We ran r²SCAN on YSc2N3 (I4/mmm) and found that its enthalpy of formation is -2.05 eV atom⁻¹.
We ran GGA-PBEsol on a freestanding sheet of Hf2ZrSeS5 and found that its enthalpy of formation is -1.54 eV atom⁻¹.
We ran LDA on HfZr3O4S2Te2 (P1) and found that its enthalpy of formation is -2.51 eV atom⁻¹.
We ran r2SCAN+D3(BJ) on ordered WVS2.5Te1.5 (Cm) and found that its enthalpy of formation is -0.70 eV atom⁻¹.
When HfTaS2Te2 (P2/m) is calculated with GGA-PBE (remark: doubtful: it includes the strain energy of another functional's geometry), the enthalpy of formation is -0.91 eV atom⁻¹.
When FeVSi2 (P21) is calculated with LDA (remark: doubtful: it includes the strain energy of another functional's geometry), the enthalpy of formation is -0.54 eV atom⁻¹.
We ran r2SCAN+rVV10 on Sn2SbGaTe5 (P3m1) (remark: doubtful: it includes the strain energy of another functional's geometry) and found that its enthalpy of formation is -0.18 eV atom⁻¹.
We ran r2SCAN+rVV10 on ordered MgTe0.25S0.25Se0.5 (I-42m) and found that its enthalpy of formation is -1.39 eV atom⁻¹.
We ran SevenNet-l3i5 (machine-learned potential) on Sc2Co (I4/mcm) and found that its enthalpy of formation is -0.29 eV atom⁻¹. Measurements on it find a formation enthalpy of -80.2 kJ/mol (give or take 0.02, by direct synthesis calorimetry).
We ran r²SCAN on NaYF4 (R-3m) (remark: doubtful: it includes the strain energy of another functional's geometry) and found that its enthalpy of formation is -3.94 eV atom⁻¹. As measured, NaYF4 (alloy, P-6) has a formation enthalpy of -2311 kJ/mol (298 K, oxide melt solution calorimetry).
When half-Heusler ScAuSn (F-43m) is calculated with SevenNet-l3i5 (machine-learned potential), the enthalpy of formation is -0.76 eV atom⁻¹.
We ran PET-OMat-S+D3(BJ) (machine-learned potential) on In3Al3SbP2As3 (P31m) and found that its enthalpy of formation is -0.25 eV atom⁻¹.
When ordered SnS1.75Se0.25 (Cm) is calculated with PBE+D3(BJ), the enthalpy of formation is -0.51 eV atom⁻¹.
We ran GGA-PBE on Pb3CdSe2Te2 (R3m) (remark: doubtful: it includes the strain energy of another functional's geometry) and found that its enthalpy of formation is -0.46 eV atom⁻¹.
We ran PET-MAD-S 1.6 (machine-learned potential) on Li2La2Si3 (Cmcm) and found that its enthalpy of formation is -0.69 eV atom⁻¹.
When ordered Cs0.25Rb0.25Na0.5HO (Cm) is calculated with PBE+D4, the enthalpy of formation is -1.29 eV atom⁻¹.
We ran r2SCAN+rVV10 on a freestanding sheet of ordered BiSbSe1.5Te1.5 (Cm) (1 layer thick) (remark: doubtful: it includes the strain energy of another functional's geometry) and found that its enthalpy of formation is -0.21 eV atom⁻¹.
We ran PBEsol+D3 on a freestanding sheet of BiSb3Se2Te4 (Pm) (1 layer thick) (remark: doubtful: it includes the strain energy of another functional's geometry) and found that its enthalpy of formation is -0.14 eV atom⁻¹.
When PbAl2SnO6 (R3) is calculated with GGA-PBEsol, the enthalpy of formation is -2.14 eV atom⁻¹.
When ordered GaAs0.2Sb0.8 (Cm) is calculated with r²SCAN, the enthalpy of formation is -0.26 eV atom⁻¹.
When MoCoSi (Pnma) is calculated with MACE-MPA-0 (machine-learned potential), the enthalpy of formation is -0.51 eV atom⁻¹.
We ran SevenNet-l3i5+D3(BJ) (machine-learned potential) on LiAlO2 (P41212) and found that its enthalpy of formation is -2.80 eV atom⁻¹. Experimentally, it has a formation enthalpy of -1190 kJ/mol (298 K, Kubaschewski's thermochemical tables).
We ran GGA-PBE on HfPtGe2 (Pmn2_1) (remark: doubtful: it includes the strain energy of another functional's geometry) and found that its enthalpy of formation is -0.49 eV atom⁻¹.
When In6AlAs4Sb3 (Imm2) is calculated with GGA-PBE (remark: doubtful: it includes the strain energy of another functional's geometry), the enthalpy of formation is -0.16 eV atom⁻¹.
When NbMoAlC (P-6m2) is calculated with revPBE (remark: doubtful: it includes the strain energy of another functional's geometry), the enthalpy of formation is -0.40 eV atom⁻¹.
We ran GGA-PBE on L12 PtAu3 (Pm-3m) and found that its enthalpy of formation is 0.04 eV atom⁻¹.
When hexagonal BaTiO3 is calculated with LDA (remark: doubtful: it includes the strain energy of another functional's geometry), the enthalpy of formation is -3.50 eV atom⁻¹. Measurements on BaTiO3 (P4mm) find a formation enthalpy of -1659.8 kJ/mol (298 K).
We ran GGA-PBE on HfTiO4 (I41md) and found that its enthalpy of formation is -3.27 eV atom⁻¹. In experiments on HfTiO4 (orthorhombic alpha-PbO2 type, disordered, Pbcn), the formation enthalpy is -2034 kJ/mol (powder, 298 K, oxide-melt solution calorimetry with tabulated oxide enthalpies).
When wurtzite AlP (P6_3mc) is calculated with MACE-MPA-0 (machine-learned potential), the enthalpy of formation is -0.63 eV atom⁻¹. As measured, AlP (sphalerite, F-43m) has a formation enthalpy of -166.6 kJ/mol, or -0.8633 eV/atom.
When a sheet of In2GaSeS3 (P3m1) (1 layer) is calculated with PET-MAD-S 1.6 (machine-learned potential) (remark: doubtful: it includes the strain energy of another functional's geometry), the enthalpy of formation is -0.64 eV atom⁻¹.
We ran WC on α-Si3N4 (P31c) (remark: doubtful: it includes the strain energy of another functional's geometry) and found that its enthalpy of formation is -1.35 eV atom⁻¹. Experimentally, it has a formation enthalpy of -828.9 kJ/mol (α).
When IrRhAl2 (P4/mmm) is calculated with PET-OMat-S (machine-learned potential), the enthalpy of formation is -1.02 eV atom⁻¹.